First-principles data

Sc₂PSe [Pmmn, No. 59] by DFT-HSE06 => computed band gap 0.0 eV
BiIn₅S₂Te₇ [Cm, No. 8], cell parameters taken from BiSb₅S₂Te₇ by HSE06+D3(BJ) => computed band gap 0.6 eV
calcium gallium oxide (Ca₂Ga₂O₅) [Ima2, No. 46], +2.4% axial strain along [010] at fixed cross-section by DFT-HSE06 => computed band gap 3.7 eV
cubic KTaO₃ by r²SCAN0 => computed band gap 4.6 eV; vs measured: band gap 3.5 eV (perovskite, approximate)
Ni₂V₂Si₃Ge [P4mm, No. 99] by DFT-HSE06 => computed band gap 0.0 eV
CB₄Cl₆O [R3m, No. 160], [112̄0], [0001] shear strain component = +1.5% by CAM-B3LYP => computed band gap 8.5 eV
titanium oxide (Ti₄O₅) [I4/m, No. 87] by DFT (LDA) => computed band gap 0.0 eV
C2H8CdI2N4O2 [P21/c] by DD-RSH-CAM => computed band gap 5.5 eV
In₃PAs₂ [P4/mmm, No. 123], cell parameters taken from In₃PSb₂ by DFT (LDA) => computed band gap 0.0 eV; vs measured: unstrained In3PAs2 (alloy, F-43m): band gap 0.7 eV (0 K, transmission edge and photoluminescence)
C₆H₈Cl₆Cu₂N₄ [P1̄, No. 2], (001) in-plane biaxial strain of -2.4% by M11 (remark: not the ground state) => computed band gap 8.2 eV
Y2S2Se [R-3m], on the lattice of Bi2S2Se by HSE06+D3(BJ) => computed band gap 3.3 eV
ThSnTe3 [P21/m] by DFT-HSE06 => computed band gap 1.1 eV
indium copper oxide (In₄CuO₇) [C2/m, No. 12] by HSE12s => computed band gap 0.0 eV
Hf₂Sn₃S₆Se₄ [P3m1, No. 156], under 1 GPa pressure by HSE06+D3 => computed band gap 1.4 eV
barium nickel palladium phosphide (BaNiPdP₄) [I4̄m2, No. 119], uniaxial strain ε = -1.5% along [100] by HSEsol => computed band gap 0.0 eV
C₄H₁₀N₂O₄ [P2₁2₁2₁, No. 19], (001) in-plane biaxial strain of -1% by DD-RSH-CAM => computed band gap 9.7 eV; vs measured: unstrained C4H10N2O4 (P212121): optical gap 5.1 eV (single crystal, UV-vis absorbance and diffuse reflectance edge)